Computed values

SnPb8Si (Cm) by GGA-PBEsol → density 7.874 g/cm³, mean distance to the nearest neighbour 2.853 Å, lattice constant a 15.73 Å, lattice constant b 4.733 Å, lattice constant c 11.67 Å, β of the conventional cell 118.9 °
monoclinic Co$_3$Pd$_2$Ni$_3$ (Pm) by MACE-MPA-0 (machine-learned potential) → volume 12.2 Å³/atom
VReTe4 (P-6m2), at 3 GPa by rVV10 (remark: doubtful) → density of states at the Fermi level 0.762 states/eV per atom
orthorhombic ZrTaSi$_2$ (Pmmm), under 8 GPa by GGA-PBE → volume 16.1 Å³/atom
rhombohedral PbSi$_3$C$_2$Ge$_2$ (R3m) by GFN1-xTB (tight binding) → volume 17.4 Å³/atom
zinc blende ZnS (F$\bar{4}$3m) by r²SCAN → volume 19.6 Å³/atom [measured: volume = 19.84 Å³/atom (diffraction)]
tetragonal SiGe$_5$ (I$\bar{4}$m2), under 1.5 GPa by LDA → volume 21.0 Å³/atom
orthorhombic tin monosulfide (Pnma), under uniaxial strain of +0.5% in the [001] direction by revPBE → hole mass (harmonic mean over directions) 0.305 m_e [measured: unstrained SnS (orthorhombic, Pnma): hole mass = 0.95 m_e (density-of-states)]
monoclinic Ag$_3$In$_3$Bi$_2$ (Pm), under 3 GPa by GGA-PBEsol → volume 22.6 Å³/atom
monoclinic AsSbSeTe$_2$ (Cm) by PBE+D3(BJ) → formation energy -0.05 eV/atom
NbW$_2$S$_5$Se, ultrathin sheet, uniaxial ε = +3% along the shortest lattice translation by GGA-PBEsol (remark: doubtful) → work function 5.83 eV
InGaSTe (Pm), +1.6% biaxial strain in the (001) plane by MACE-MPA-0 (machine-learned potential) → volume 31.5 Å³/atom
monoclinic Lu$_2$MnNiO$_6$ (P2$_1$/c) by PBE+U → lattice constant a 5.174 Å, lattice constant b 5.530 Å, lattice constant c 9.055 Å, β of the conventional cell 124.2 °
Pb7S4Se3 (R3m) by GGA-PBE (remark: doubtful) → electron effective mass 0.15 m_e
H3AlO3 (P212121) by MACE-MPA-0 (machine-learned potential) → formation energy -1.91 eV/atom [measured: Al2O3(H2O)3 (gibbsite, P21/c): formation enthalpy = -613.7 kcal/mol (298 K)]
WMo3Se8 (Pmm2), -3.6% biaxial strain in the (010) plane by rev-vdW-DF2 → volume 19.5 Å³/atom
tetragonal WSiO$_4$ (I$\bar{4}$m2) by MACE-MPA-0 (machine-learned potential) → lowest optical phonon at the zone centre (negative if imaginary) -36.51 cm⁻¹
trigonal AlGa$_2$N$_3$ (P3m1) by PET-OMat-S (machine-learned potential) → bulk modulus 175 GPa
monoclinic ordered Zn$_{1.5}$Mg$_{1.5}$N$_2$ (P2/m) by PET-OMat-S (machine-learned potential) → volume 12.4 Å³/atom
cubic ordered CoHg$_{0.5}$Cd$_{0.5}$ (Fm$\bar{3}$m) by AM05 (remark: not the ground state) → magnetic moment 0.00 μB/atom
orthorhombic antimony selenoiodide (Pnma), -2.4% equibiaxial strain in (100) by PBE+D3(BJ) → volume 29.8 Å³/atom [measured: unstrained SbSeI (Pnma): volume = 31.15 Å³/atom (diffraction)]
monoclinic MgTiSe$_3$ (Cm) by LDA → volume 21.6 Å³/atom
orthorhombic MgZnSeTe (Pmm2) by GGA-PBEsol (remark: without LO-TO splitting) → highest zone-center phonon 285 cm-1
tetragonal GeIn$_2$S$_2$Te$_2$ (I$\bar{4}$m2), lattice fixed to that of GeAs$_2$S$_2$Te$_2$ by r²SCAN → mean distance to the nearest neighbour 2.722 Å, mean distance from the In site to its 6 nearest neighbours 2.756 Å